Calculated properties

cubic Ag₂PtGa (space group F4̄3m, No. 216) | GGA-PBE (remark: without LO-TO splitting) | ω_max(Γ) 160 1/cm
rhombohedral RbLaS₂ (space group R3̄m, No. 166), biaxial ε∥ = +2.4%, (101̄0) plane | GGA-PBEsol (remark: without LO-TO splitting) | ω_max(Γ) 233 1/cm
MoTe₂, 2D sheet, -1.6% in-plane uniaxial strain perpendicular to the shortest lattice vector | r²SCAN (remark: without LO-TO splitting) | ω_max(Γ) 293 1/cm
tetragonal Hf₂Zr₃N₅ (space group I4/mmm, No. 139) | PET-OMat-S (machine-learned potential) (remark: without LO-TO splitting) | ω_max(Γ) 503 1/cm
cubic TaGe (space group F4̄3m, No. 216) | DFT-LDA (remark: without LO-TO splitting) | ω_max(Γ) 249 1/cm
orthorhombic Sn₂GeSi (space group Pmm2, No. 25), biaxial ε∥ = +2%, (001) plane | GFN1-xTB (tight binding) (remark: without LO-TO splitting) | ω_max(Γ) 339 1/cm
hexagonal Sr₂Br₃I (space group P6̄m2, No. 187), +2.25% biaxial strain in (101̄0), no Poisson relaxation | DFT-LDA (remark: without LO-TO splitting) | ω_max(Γ) 162 1/cm
ZnPb3O4 (space group P4mm), +1% uniaxial strain along [100], other dimensions held | PBE+D3(BJ) (remark: without LO-TO splitting) | ω_max(Γ) 471 1/cm
cubic NiCo₂Si (space group Fm3̄m, No. 225) | PET-OMat-S (machine-learned potential) (remark: without LO-TO splitting) | ω_max(Γ) 308 1/cm
wurtzite MgO, +2.25% [11̄00]/[112̄0] shear strain | PET-OMAD-S (machine-learned potential) (remark: without LO-TO splitting) | ω_max(Γ) 525 1/cm; vs observed: unstrained MgO (rocksalt, Fm-3m): highest zone-centre phonon 396.5 cm⁻¹ (single crystal, 295 K, infrared reflectance)
hexagonal Ti₂Ga (space group P6₃/mmc, No. 194), pressurized to 2.5 GPa | PET-OMat-S (machine-learned potential) (remark: without LO-TO splitting) | ω_max(Γ) 297 1/cm
orthorhombic WMo (space group Cmmm, No. 65), biaxial ε∥ = +2%, (100) plane | EAM (force field) (remark: without LO-TO splitting) | ω_max(Γ) 250 1/cm
TiTaO4 (space group Pmn21) | PET-OMat-S (machine-learned potential) (remark: without LO-TO splitting) | ω_max(Γ) 666 1/cm
cubic TiN (space group Fm3̄m, No. 225), constrained to the HfN lattice | MACE-MPA-0 (machine-learned potential) (remark: without LO-TO splitting) | ω_max(Γ) 247 1/cm
GeSi7 (space group Pm), +2.4% uniaxial strain along [001], other dimensions held | GFN1-xTB (tight binding) (remark: without LO-TO splitting) | ω_max(Γ) 425 1/cm
orthorhombic In₂AuSb₃ (space group Imm2, No. 44) | PET-OMat-S (machine-learned potential) (remark: without LO-TO splitting) | ω_max(Γ) 153 1/cm
B1 CdTe | GGA-PBEsol (remark: without LO-TO splitting) | ω_max(Γ) 85 1/cm; vs observed: CdTe (F-43m): highest zone-centre phonon 141 cm⁻¹ (Raman scattering)
half-Heusler NbCoSb | rVV10 (remark: without LO-TO splitting) | ω_max(Γ) 215 1/cm
cubic C (space group Ia3̄, No. 206) | DFT-LDA (remark: without LO-TO splitting) | ω_max(Γ) 1354 1/cm; vs observed: C (diamond, Fd-3m): highest zone-centre phonon 1332 cm⁻¹ (single crystal, T2g, Raman)
tetragonal VWO₄ (space group I4̄m2, No. 119) | PET-MAD-S 1.6 (machine-learned potential) (remark: without LO-TO splitting) | ω_max(Γ) 674 1/cm
trigonal GeSi₂ (space group P3̄m1, No. 164), biaxial ε∥ = +2%, (0001) plane | Tersoff (force field) (remark: without LO-TO splitting) | ω_max(Γ) 509 1/cm
orthorhombic SnSi₅ (space group Imm2, No. 44) | GGA-PBEsol (remark: without LO-TO splitting) | ω_max(Γ) 497 1/cm
cubic CaCl₂ (space group Fm3̄m, No. 225), +2.25% [110]/[001] shear strain | GGA-PBEsol (remark: without LO-TO splitting) | ω_max(Γ) 195 1/cm
cubic NiSi₂ (space group Fm3̄m, No. 225) | GGA-PBE (remark: without LO-TO splitting) | ω_max(Γ) 312 1/cm
orthorhombic NbV (space group Cmmm, No. 65), +2.25% [100]/[001] shear strain | MACE-MPA-0 (machine-learned potential) (remark: without LO-TO splitting) | ω_max(Γ) 194 1/cm
V2Ni (space group Fm-3m), at 12 GPa | MEAM (force field) (remark: without LO-TO splitting) | ω_max(Γ) 336 1/cm
zinc-blende CdS (space group F4̄3m, No. 216), biaxial ε∥ = +0.75%, (110) plane | GGA-PBEsol (remark: without LO-TO splitting) | ω_max(Γ) 232 1/cm; vs observed: CdS (F-43m): highest zone-centre phonon 246 cm⁻¹ (film, 4.1 nm, 100 K, in situ resonant Raman)
cubic Be₄MnZn (space group F4̄3m, No. 216) | PET-OMat-S (machine-learned potential) (remark: without LO-TO splitting) | ω_max(Γ) 784 1/cm
hexagonal WMoS₂Se₂ (space group P6̄m2, No. 187), +3% biaxial strain in (0001), no Poisson relaxation | PBE+D3(BJ) (remark: without LO-TO splitting) | ω_max(Γ) 438 1/cm
hexagonal GaTaC₂ (space group P6₃mc, No. 186) | PET-OMat-S+D3(BJ) (machine-learned potential) (remark: without LO-TO splitting) | ω_max(Γ) 798 1/cm
rhombohedral B₂NP (space group R3m, No. 160), biaxial ε∥ = +1.6%, (112̄0) plane | PET-MAD-S 1.6 (machine-learned potential) (remark: without LO-TO splitting) | ω_max(Γ) 979 1/cm
hexagonal TaSi (space group P6₃/mmc, No. 194), pressurized to 4.5 GPa | MACE-MPA-0 (machine-learned potential) (remark: without LO-TO splitting) | ω_max(Γ) 457 1/cm